Computed values

PET-OMat-S (machine-learned potential) run on PtCo2Si6 (platinum cobalt silicide) (P-3m1) finished: atomic volume = 13.9 Å^3/atom
RPBE+SOC run on rock-salt HfN finished: atomic volume = 11.9 Å^3/atom [experiment: volume = 11.53 Å³/atom (diffraction)]
PET-OMat-S (machine-learned potential) run on PtPd5Si3 (platinum palladium silicide) (Amm2) finished: atomic volume = 14.5 Å^3/atom
GFN1-xTB (tight binding) run on ordered InP0.4As0.6 (R3m) finished: atomic volume = 27.4 Å^3/atom
PBEsol run on ordered RuGe0.25Si0.75 (R3), ε_[0001] = +3%, uniaxial finished: atomic volume = 13.4 Å^3/atom
PBEsol run on Au (Fm-3m), under 4 GPa pressure finished: atomic volume = 16.6 Å^3/atom [experiment: Au (Fm-3m) at ambient pressure: volume = 16.88 Å³/atom (293 K, diffraction)]
PBEsol run on intermetallic CoCu (P6_3/mmc), ε_[1-100] = -0.8%, uniaxial finished: atomic volume = 10.8 Å^3/atom
PBE+D3(BJ) run on alpha-Bi2SeO5, ε_[001] = +1%, uniaxial finished: atomic volume = 16.2 Å^3/atom [experiment: unstrained Bi2SeO5 (Aem2): volume = 15.91 Å³/atom (293 K, diffraction)]
PBEsol run on TiWGe (titanium tungsten germanide) (P-62m) finished: atomic volume = 15.4 Å^3/atom
PBE run on ordered GaP0.25As0.75 (Amm2) finished: atomic volume = 23.3 Å^3/atom
MACE-MPA-0 (machine-learned potential) run on Cd2InAl3O8 (cadmium indium aluminum oxide) (Cm), (001)-plane biaxial strain: +1.5% finished: atomic volume = 11.9 Å^3/atom
PET-MAD-S 1.6 (machine-learned potential) run on CuAu-type CuInTe2, under 2 GPa pressure finished: atomic volume = 29.2 Å^3/atom [experiment: CuInTe2 (I-42d) at ambient pressure: volume = 29.33 Å³/atom (diffraction)]